Computed values

formula & space group & case & theory & remark & result & measured \\
\hline
rock-salt RbI & Fm-3m & at 0.5 GPa & MS2 & - & volume 49.0 Å^3/atom & RbI (Fm-3m) at ambient pressure: volume = 49.21 Å³/atom (diffraction) \\
MgZnF4 & Cmmm & - & PET-MAD-S 1.6 (machine-learned potential) & - & lowest zone-centre optic mode frequency (negative when imaginary) 79.87 cm^-1 & - \\
NbSTe & R3m & constrained to the ReSTe lattice & r2SCAN+rVV10 & - & D(E) averaged from about 0.2 eV below to about 0.2 eV above E$_{F}$ 1.604 states/eV per atom; average Fermi velocity 1.455 10⁵ m/s & - \\
HfTi$_{3}$N$_{4}$ & P4/mmm & - & optB88-vdW & doubtful: it includes the strain energy of another functional's geometry & formation energy -1.93 eV atom⁻¹ & - \\
ReSSe & - & two-dimensional crystal & PBEsol & - & D(E) averaged from about 0.2 eV below to about 0.2 eV above E$_{F}$ 0.552 states/eV per atom; average in-plane Young's modulus of the sheet 125.3 N/m & - \\
ZrSe$_{2}$ (zirconium(IV) selenide) & P-3m1 & at 2 gigapascals & PBE+D3(BJ) & - & computed bandgap 0.00 eV & ZrSe2 (1T, P-3m1) at ambient pressure: band gap = 1.1 eV \\
Ta$_{3}$RuC$_{2}$ & P6$_{3}$/mmc & - & MACE-MPA-0 (machine-learned potential) & - & C44 121.0 GPa; ν$_{H}$ 0.289; longitudinal sound speed in the polycrystalline material 5.423 km s⁻¹; polycrystalline shear wave velocity 2.955 km s⁻¹; Debye temperature from elastic wave velocities 417.7 K & - \\
RuPt5GeSi5 & Pm & - & r2SCAN & - & D(E) averaged from about 0.4 eV below to about 0.4 eV above E$_{F}$ 0.239 states/eV per atom & - \\